DFT results

HgC4N2H4Cl2 in C2/m, #12 was studied in r²SCAN+rVV10, where its modulus of rigidity equals 7.5 GPa, its elastic modulus (E) equals 20.3 GPa, its Poisson ratio equals 0.34, its theoretical density equals 3.50 g/cm3, its bulk modulus equals 20.7 GPa and its universal anisotropy index A^U equals 4.2.
TiV2Ir9 in P4/mmm, #123 was studied in DFT-r2SCAN, where its modulus of rigidity equals 220 GPa, its elastic modulus (E) equals 542 GPa, its Poisson ratio equals 0.23, its theoretical density equals 18.6 g/cm3, its bulk modulus equals 338 GPa and its universal anisotropy index A^U equals 0.39.
Y2ScAuO in P4/mmm was studied in DFT-r2SCAN, where its modulus of rigidity equals 57.7 GPa, its elastic modulus (E) equals 146 GPa, its Poisson ratio equals 0.27, its theoretical density equals 7.48 g/cm3, its bulk modulus equals 105 GPa and its universal anisotropy index A^U equals 0.14.
SrCa2SnSe4 in P2/m, #10 was studied in r²SCAN+rVV10, where its modulus of rigidity equals 31.6 GPa, its elastic modulus (E) equals 78.8 GPa, its Poisson ratio equals 0.25, its theoretical density equals 4.56 g/cm3, its bulk modulus equals 52.1 GPa and its universal anisotropy index A^U equals 0.94.
Within DFT-r2SCAN, CrNiRh2 in P4/mmm, #123 is found to have a modulus of rigidity of 124 GPa, an elastic modulus (E) of 310 GPa, a Poisson ratio of 0.25, a theoretical density of 10.2 g/cm3, a bulk modulus of 203 GPa and a universal anisotropy index A^U of 0.49.
Cu2Au4Zn5 in P2/m was studied in DFT-r2SCAN, where its modulus of rigidity equals 37.1 GPa, its elastic modulus (E) equals 101 GPa, its Poisson ratio equals 0.37, its theoretical density equals 12.3 g/cm3, its bulk modulus equals 124 GPa and its universal anisotropy index A^U equals 0.14.
Mg4RhAg3 in P4/mmm, #123 was studied in DFT-r2SCAN, where its modulus of rigidity equals 40.8 GPa, its elastic modulus (E) equals 105 GPa, its Poisson ratio equals 0.28, its theoretical density equals 6.35 g/cm3, its bulk modulus equals 80.7 GPa and its universal anisotropy index A^U equals 1.0.
Within DFT-r2SCAN, ScZr5Al3 in P63/mcm is found to have a modulus of rigidity of 58.2 GPa, an elastic modulus (E) of 146 GPa, a Poisson ratio of 0.26, a theoretical density of 5.20 g/cm3, a bulk modulus of 101 GPa and a universal anisotropy index A^U of 0.19.
LaTa2Ru2 in I4/mmm, #139 was studied in DFT-r2SCAN, where its modulus of rigidity equals 34.5 GPa, its elastic modulus (E) equals 95.9 GPa, its Poisson ratio equals 0.39, its theoretical density equals 11.2 g/cm3, its bulk modulus equals 141 GPa and its universal anisotropy index A^U equals 0.81.
As measured, Tl2GeS3 (P-1) has a density of 5.83 g/cm³ (triclinic, directly measured density). Within r²SCAN+rVV10, Tl2GeS3 in P-1, #2 is found to have a modulus of rigidity of 8.9 GPa, an elastic modulus (E) of 23.6 GPa, a Poisson ratio of 0.32, a theoretical density of 6.06 g/cm3, a bulk modulus of 21.3 GPa and a universal anisotropy index A^U of 3.7.
Measurements on BaV2O6 (C222) find a bulk modulus of 50 GPa (powder X-ray diffraction in a diamond anvil cell below 4 GPa). BaV2O6 in P2_1/c, #14 was studied in DFT-r2SCAN, where its modulus of rigidity equals 38.8 GPa, its elastic modulus (E) equals 98.6 GPa, its Poisson ratio equals 0.27, its theoretical density equals 4.64 g/cm3, its bulk modulus equals 63.3 GPa and its universal anisotropy index A^U equals 2.4.
Within DFT-r2SCAN, Sc4Co2In5 in P2/m, #10 is found to have a modulus of rigidity of 45.8 GPa, an elastic modulus (E) of 114 GPa, a Poisson ratio of 0.25, a theoretical density of 6.45 g/cm3, a bulk modulus of 76.0 GPa and a universal anisotropy index A^U of 0.32.
Sr3SbAs2 in P-62m, #189 was studied in r²SCAN+rVV10, where its modulus of rigidity equals 23.6 GPa, its elastic modulus (E) equals 59.3 GPa, its Poisson ratio equals 0.26, its theoretical density equals 4.51 g/cm3, its bulk modulus equals 40.8 GPa and its universal anisotropy index A^U equals 0.08.
InSn2Te4 in I-42d, #122 was studied in r²SCAN+rVV10, where its modulus of rigidity equals 17.4 GPa, its elastic modulus (E) equals 43.5 GPa, its Poisson ratio equals 0.25, its theoretical density equals 6.06 g/cm3, its bulk modulus equals 28.6 GPa and its universal anisotropy index A^U equals 0.51.
CaPt2In7 in I4/mmm, #139 was studied in DFT-r2SCAN, where its modulus of rigidity equals 33.2 GPa, its elastic modulus (E) equals 86.3 GPa, its Poisson ratio equals 0.30, its theoretical density equals 8.85 g/cm3, its bulk modulus equals 72.1 GPa and its universal anisotropy index A^U equals 0.11.
lacunar spinel AlV4S8 in F-43m, #216 was studied in DFT-r2SCAN, where its modulus of rigidity equals 49.3 GPa, its elastic modulus (E) equals 123 GPa, its Poisson ratio equals 0.25, its theoretical density equals 3.54 g/cm3, its bulk modulus equals 81.5 GPa and its universal anisotropy index A^U equals 0.13.
SrSnSe2 in Pmc2_1, #26 was studied in r²SCAN+rVV10, where its modulus of rigidity equals 23.5 GPa, its elastic modulus (E) equals 58.6 GPa, its Poisson ratio equals 0.25, its theoretical density equals 5.44 g/cm3, its bulk modulus equals 38.0 GPa and its universal anisotropy index A^U equals 1.3.
doubly ordered perovskite NaHoNiWO6 was studied in r²SCAN+U, where its modulus of rigidity equals 73.0 GPa, its elastic modulus (E) equals 189 GPa, its Poisson ratio equals 0.29, its theoretical density equals 7.77 g/cm3, its bulk modulus equals 152 GPa and its universal anisotropy index A^U equals 0.05.
Within r²SCAN+U, Na4CoO3 in Cc is found to have a modulus of rigidity of 22.1 GPa, an elastic modulus (E) of 57.9 GPa, a Poisson ratio of 0.31, a theoretical density of 2.85 g/cm3, a bulk modulus of 50.9 GPa and a universal anisotropy index A^U of 0.42.
PaSb2 in P4/nmm, #129 was studied in r²SCAN+rVV10, where its modulus of rigidity equals 46.1 GPa, its elastic modulus (E) equals 117 GPa, its Poisson ratio equals 0.27, its theoretical density equals 9.72 g/cm3, its bulk modulus equals 83.1 GPa and its universal anisotropy index A^U equals 0.49.
Within DFT-r2SCAN, YCd3 in Fm-3m, #225 is found to have a modulus of rigidity of 26.1 GPa, an elastic modulus (E) of 69.1 GPa, a Poisson ratio of 0.32, a theoretical density of 7.81 g/cm3, a bulk modulus of 65.6 GPa and a universal anisotropy index A^U of 1.7.
Nb2MoSi2 in P4/mbm was studied in DFT-r2SCAN, where its modulus of rigidity equals 131 GPa, its elastic modulus (E) equals 327 GPa, its Poisson ratio equals 0.25, its theoretical density equals 7.32 g/cm3, its bulk modulus equals 216 GPa and its universal anisotropy index A^U equals 0.18.
NASICON Na4Zr2Si3O12 was studied in DFT-r2SCAN, where its modulus of rigidity equals 62.0 GPa, its elastic modulus (E) equals 155 GPa, its Poisson ratio equals 0.25, its theoretical density equals 3.39 g/cm3, its bulk modulus equals 96.3 GPa and its universal anisotropy index A^U equals 0.40.
Within DFT-r2SCAN, Pd5Se8 in F-43m is found to have a modulus of rigidity of 14.1 GPa, an elastic modulus (E) of 39.4 GPa, a Poisson ratio of 0.40, a theoretical density of 6.70 g/cm3, a bulk modulus of 62.6 GPa and a universal anisotropy index A^U of 0.58.
In the lab, BaPt5 (P6/mmm) shows a density of 16.21 g/cm³ (CaCu5 type, X-ray density, X-ray powder diffraction). BaPt5 in P6/mmm was studied in DFT-r2SCAN, where its modulus of rigidity equals 66.7 GPa, its elastic modulus (E) equals 176 GPa, its Poisson ratio equals 0.32, its theoretical density equals 15.9 g/cm3, its bulk modulus equals 161 GPa and its universal anisotropy index A^U equals 0.18.
Measurements on TlV5S8 (C2) find a density of 4.9 g/cm³ (measured density). Within DFT-r2SCAN, TlV5S8 in Cm, #8 is found to have a modulus of rigidity of 40.7 GPa, an elastic modulus (E) of 101 GPa, a Poisson ratio of 0.25, a theoretical density of 4.63 g/cm3, a bulk modulus of 65.2 GPa and a universal anisotropy index A^U of 0.36.
La2CuZn3 in Pmm2, #25 was studied in DFT-r2SCAN, where its modulus of rigidity equals 17.2 GPa, its elastic modulus (E) equals 47.0 GPa, its Poisson ratio equals 0.37, its theoretical density equals 6.73 g/cm3, its bulk modulus equals 55.2 GPa and its universal anisotropy index A^U equals 1.6.
Within DFT-r2SCAN, BaMg2Ga6 in Immm, #71 is found to have a modulus of rigidity of 30.1 GPa, an elastic modulus (E) of 74.7 GPa, a Poisson ratio of 0.24, a theoretical density of 5.06 g/cm3, a bulk modulus of 44.4 GPa and a universal anisotropy index A^U of 0.80.
TiPdZn6 in P4/mmm, #123 was studied in DFT-r2SCAN, where its modulus of rigidity equals 58.6 GPa, its elastic modulus (E) equals 151 GPa, its Poisson ratio equals 0.29, its theoretical density equals 8.00 g/cm3, its bulk modulus equals 121 GPa and its universal anisotropy index A^U equals 0.69.
Within DFT-r2SCAN, Sc3ZrNi2 in Pmc21 is found to have a modulus of rigidity of 29.5 GPa, an elastic modulus (E) of 79.7 GPa, a Poisson ratio of 0.35, a theoretical density of 5.11 g/cm3, a bulk modulus of 89.7 GPa and a universal anisotropy index A^U of 1.2.
Within DFT-r2SCAN, La3Mg2Au3Sn in Amm2, #38 is found to have a modulus of rigidity of 27.0 GPa, an elastic modulus (E) of 71.5 GPa, a Poisson ratio of 0.32, a theoretical density of 8.56 g/cm3, a bulk modulus of 67.0 GPa and a universal anisotropy index A^U of 0.19.
MoIr5 in Cmmm was studied in DFT-r2SCAN, where its modulus of rigidity equals 222 GPa, its elastic modulus (E) equals 552 GPa, its Poisson ratio equals 0.24, its theoretical density equals 20.4 g/cm3, its bulk modulus equals 361 GPa and its universal anisotropy index A^U equals 0.24.